First-principles data

r2SCAN predicts that Gd$_2$Al [Pnma, orthorhombic] has a maximum atomic magnetic moment μ$_{max}$ of 7.47 μB, a magnetic polarization J of 2.19 T, a modulus of the electron spin polarization P(E$_F$) of 31 % and an energetic preference for ferromagnetism over the lowest-lying alternative ordering of 12 meV per magnetic atom.
r2SCAN gives Cs2RuO3 [P-62c] a maximum atomic magnetic moment μ$_{max}$ of 0.87 μB, a magnetic polarization J of 0.00 T and an energetic preference for ferromagnetism over the lowest-lying alternative ordering of -1 meV per magnetic atom.
r2SCAN predicts that Co$_2$Ni$_3$Zn$_5$ [P4mm, tetragonal] (remark: the magnetic order is undecided) has a maximum atomic magnetic moment μ$_{max}$ of 1.81 μB, a magnetic polarization J of 0.00 T, a modulus of the electron spin polarization P(E$_F$) of 0.0 % and an energetic preference for ferromagnetism over the lowest-lying alternative ordering of -1 meV per magnetic atom.
r2SCAN gives CaMnBi$_2$ [P4/nmm, tetragonal] a maximum atomic magnetic moment μ$_{max}$ of 4.26 μB, a magnetic polarization J of 0.00 T, a modulus of the electron spin polarization P(E$_F$) of 0.0 % and an energetic preference for ferromagnetism over the lowest-lying alternative ordering of -260 meV per magnetic atom. Experimentally, it has an ordered moment of 3.68 μB (single crystal, for Mn, 50 K, single-crystal neutron diffraction).
r2SCAN+rVV10 predicts that BiMn$_5$Te$_8$ [P3m1, trigonal] has a maximum atomic magnetic moment μ$_{max}$ of 4.45 μB, a magnetic polarization J of 0.00 T and an energetic preference for ferromagnetism over the lowest-lying alternative ordering of -124 meV per magnetic atom.
HSE06 gives U$_4$CPS$_2$ [R$\bar{3}$m, rhombohedral] a maximum atomic magnetic moment μ$_{max}$ of 2.29 μB, a magnetic polarization J of 0.07 T and an energetic preference for ferromagnetism over the lowest-lying alternative ordering of -20 meV per magnetic atom.
PBE predicts that KCuCoS3 [Cmcm] has a maximum atomic magnetic moment μ$_{max}$ of 0.26 μB, a magnetic polarization J of 0.04 T, a modulus of the electron spin polarization P(E$_F$) of 27 % and an energetic preference for ferromagnetism over the lowest-lying alternative ordering of 0.0 meV per magnetic atom.
r2SCAN predicts that Li$_3$Mn$_2$Sn$_2$ [Cmmm, orthorhombic] has a maximum atomic magnetic moment μ$_{max}$ of 4.35 μB, a magnetic polarization J of 0.00 T, a modulus of the electron spin polarization P(E$_F$) of 0.0 % and an energetic preference for ferromagnetism over the lowest-lying alternative ordering of -67 meV per magnetic atom.
r2SCAN+rVV10 gives SrNi$_2$F$_6$ [P$\bar{3}$1m, trigonal] a maximum atomic magnetic moment μ$_{max}$ of 1.72 μB, a magnetic polarization J of 0.38 T and an energetic preference for ferromagnetism over the lowest-lying alternative ordering of 0.0 meV per magnetic atom.
r2SCAN gives K$_2$NaOsO$_6$ [Fmm2, orthorhombic] a maximum atomic magnetic moment μ$_{max}$ of 0.79 μB, a magnetic polarization J of 0.00 T and an energetic preference for ferromagnetism over the lowest-lying alternative ordering of -1.1 meV per magnetic atom.
r2SCAN gives Cs$_2$NiO$_3$ [C2/c, monoclinic] a maximum atomic magnetic moment μ$_{max}$ of 1.86 μB, a magnetic polarization J of 0.00 T and an energetic preference for ferromagnetism over the lowest-lying alternative ordering of -4 meV per magnetic atom.
r2SCAN+U+rVV10 predicts that Sr$_2$FeO$_4$ [Cmce, orthorhombic] (remark: the magnetic order is undecided) has a maximum atomic magnetic moment μ$_{max}$ of 3.39 μB, a magnetic polarization J of 0.51 T and an energetic preference for ferromagnetism over the lowest-lying alternative ordering of 1 meV per magnetic atom. In the lab, Sr2FeO4 (I4/mmm) shows an ordered moment of 2.65 μB (for Fe, 1.8 K, neutron powder diffraction).
r2SCAN gives LuRuO4 [P21/c] a maximum atomic magnetic moment μ$_{max}$ of 1.41 μB, a magnetic polarization J of 0.00 T and an energetic preference for ferromagnetism over the lowest-lying alternative ordering of -66 meV per magnetic atom.
r2SCAN gives Ba$_2$ScUO$_6$ [Fm$\bar{3}$m, cubic] (remark: the magnetic order is undecided) a maximum atomic magnetic moment μ$_{max}$ of 0.87 μB, a magnetic polarization J of 0.08 T and an energetic preference for ferromagnetism over the lowest-lying alternative ordering of 0.0 meV per magnetic atom.
r2SCAN predicts that Mn$_2$Ag$_{15}$O$_3$ [Cm, monoclinic] has a maximum atomic magnetic moment μ$_{max}$ of 3.43 μB, a magnetic polarization J of 0.00 T, a modulus of the electron spin polarization P(E$_F$) of 0.0 % and an energetic preference for ferromagnetism over the lowest-lying alternative ordering of -82 meV per magnetic atom.
r2SCAN gives Gd$_2$Pb [P6$_3$/mmc, hexagonal] a maximum atomic magnetic moment μ$_{max}$ of 7.76 μB, a magnetic polarization J of 2.13 T, a modulus of the electron spin polarization P(E$_F$) of 92 % and an energetic preference for ferromagnetism over the lowest-lying alternative ordering of 94 meV per magnetic atom.